First-principles data

Experiment gives AgAlO2 (P63/mmc) a volume of 11.09 Å³/atom (diffraction). We ran LDA on AgAlO₂ in I4̄2d and found that its volume is 12.1 Å³/atom.
When ordered Mg₀.₅Hg₀.₅Se₀.₅Te₀.₅ in Cm is calculated with r2SCAN, the volume is 31.2 Å³/atom.
We ran PET-OMat-S (machine-learned potential) on ordered Hf₀.₇₅Ti₀.₂₅RhP in P4̄3m and found that its volume is 17.2 Å³/atom.
When Al₃As₅BGa in R3m (-1.5% (0001) biaxial strain) is calculated with PBEsol, the volume is 20.5 Å³/atom.
We ran r2SCAN+rVV10 on ordered VOI₀.₅Br₁.₅ in P1 and found that its volume is 22.4 Å³/atom.
Experimentally, unstrained InP (F-43m) has a volume of 25.27 Å³/atom (diffraction). When WZ InP (+0.5% axial strain in the [11̄00] direction) is calculated with PBEsol, the volume is 25.4 Å³/atom.
We ran PET-MAD-S 1.6+D3(BJ) (machine-learned potential) on MgTe₄Y₂ in R3̄m and found that its volume is 32.0 Å³/atom.
We ran LDA on CoCu₂ in P3̄m1 and found that its volume is 10.7 Å³/atom.